Pb4 Sr1 Te5 (space group R-3m, rhombohedral); DFT (r2SCAN); computed band gap E<sub>g</sub>: 1.32 eV
Cu2 Mg1 Si1 Te4 (space group I-42m, tetragonal); hybrid DFT (HSE06); computed band gap E<sub>g</sub>: 1.63 eV
Ag2Ta2Se5S (space group Cm), +2% uniaxial strain along [010]; DFT (PBEsol); computed band gap E<sub>g</sub>: 0.00 eV
MnAu2In (space group Pmmm); HSE03; computed band gap E<sub>g</sub>: 0.00 eV
MgO (space group Pm-3m), at 8 GPa; hybrid DFT (HSE06); computed band gap E<sub>g</sub>: 4.73 eV [measured: MgO (phase not stated) at ambient pressure: band gap 7.8 eV (bulk value, approximate)]
HgZnSSe (space group R3m); DFT (PBEsol); computed band gap E<sub>g</sub>: 0.00 eV
O5 Ti1 W1 (space group Amm2, orthorhombic), (010) plane strained biaxially by -2%; DFT (r2SCAN); computed band gap E<sub>g</sub>: 0.00 eV
niobia (space group P-1, triclinic), external pressure of 4 GPa; r²SCAN+D3(BJ); computed band gap E<sub>g</sub>: 2.91 eV [measured: Nb2O5 (phase not stated) at ambient pressure: band gap 3.48 eV]
Pd1 Si1 Zr1 (space group Pnma, orthorhombic), external pressure of 4 GPa; DFT (PBEsol); computed band gap E<sub>g</sub>: 0.00 eV
Al1 Cu1 Rh2 (space group P2/m, monoclinic); DFT (r2SCAN); computed band gap E<sub>g</sub>: 0.00 eV
B3 Rb1 S5 (space group P1, triclinic); r²SCAN50; computed band gap E<sub>g</sub>: 6.24 eV
Mo2 Nb3 Ti2 (space group R-3m, rhombohedral), in the Nb<sub>3</sub>W<sub>2</sub>Mo<sub>2</sub> lattice; hybrid DFT (HSE06); computed band gap E<sub>g</sub>: 0.00 eV
Cs2NaNbOF5 (space group I4mm); LAK; computed band gap E<sub>g</sub>: 0.00 eV
Pt1 S6 Zr2 (space group C2/m, monoclinic), external pressure of 6 GPa; r²SCAN+rVV10; computed band gap E<sub>g</sub>: 0.85 eV
wurtz-kesterite Ag<sub>2</sub>ZnSiS<sub>4</sub>; DFT (PBEsol); computed band gap E<sub>g</sub>: 1.68 eV [measured: band gap 3.28 eV (monoclinic, direct)]
Ba1 H4 O4 P2 (space group Ccce, orthorhombic), uniaxial strain ∥ [001]: -0.5%; evGW0@r²SCAN; computed band gap E<sub>g</sub>: 8.00 eV
Ag2 Ge1 S3 (space group Cc, monoclinic), (001) plane strained biaxially by +1.5%; MN15; computed band gap E<sub>g</sub>: 3.12 eV [measured: Ag2 Ge1 S3 (Cmc21): optical gap 2.04 eV (extrapolated as for an indirect gap, at an unstated temperature, by diffuse reflectance, on a polycrystalline sample)]
La3 N2 Sn1 (space group I4/mmm, tetragonal), in the La<sub>3</sub>SnO<sub>2</sub> lattice; hybrid DFT (HSE06); computed band gap E<sub>g</sub>: 0.00 eV
Cs1 H1 I2 (space group I4/mcm, tetragonal), uniaxial strain ∥ [100]: -0.5%; DFT (LDA); computed band gap E<sub>g</sub>: 3.56 eV
C<sub>4</sub>H<sub>12</sub>F<sub>4</sub>O<sub>2</sub>Se<sub>2</sub>Sn<sub>2</sub> (space group P-1, triclinic); rVV10; computed band gap E<sub>g</sub>: 3.44 eV
NiSe2 (space group P-3m1); OFR2; computed band gap E<sub>g</sub>: 0.00 eV
Ag4 Sc5 Zn1 (space group P4/mmm, tetragonal), uniaxial strain ∥ [110]: -3%; DFT (LDA); computed band gap E<sub>g</sub>: 0.00 eV
Co1 Ni4 Pd3 (space group I4/mmm, tetragonal); hybrid DFT (HSE06); computed band gap E<sub>g</sub>: 0.00 eV
Zn5Se4Te (space group R3m); GW (G0W0@r²SCAN); computed band gap E<sub>g</sub>: 1.74 eV
cinnabar-type mercury(II) selenide, external pressure of 1 GPa; hybrid DFT (HSE06); computed band gap E<sub>g</sub>: 1.30 eV [measured: HgSe (F-43m) at ambient pressure: band gap 0.0 eV (zero-gap material)]
Ba5 Ga5 Sn1 (space group P-6m2, hexagonal); SCAN; computed band gap E<sub>g</sub>: 0.00 eV
As3 B4 In1 P2 (space group Imm2, orthorhombic); hybrid DFT (HSE06); computed band gap E<sub>g</sub>: 0.00 eV
Ir2 Nb1 (space group P6/mmm, hexagonal); hybrid DFT (HSE06); computed band gap E<sub>g</sub>: 0.00 eV
vacancy-ordered double perovskite potassium hexabromostannate(IV) (space group Fm-3m, cubic); WC; computed band gap E<sub>g</sub>: 1.13 eV
Co2 Mn1 Sn1 (space group Fm-3m, cubic); PBEsol+SOC; computed band gap E<sub>g</sub>: 0.00 eV
ordered Mg<sub>0.8</sub>Hg<sub>0.2</sub>Te (space group R-3m, rhombohedral), external pressure of 4 GPa; hybrid DFT (HSE06); computed band gap E<sub>g</sub>: 0.00 eV
Ca1 Ge1 O8 S2 (space group R-3m, rhombohedral); r²SCAN0; computed band gap E<sub>g</sub>: 5.88 eV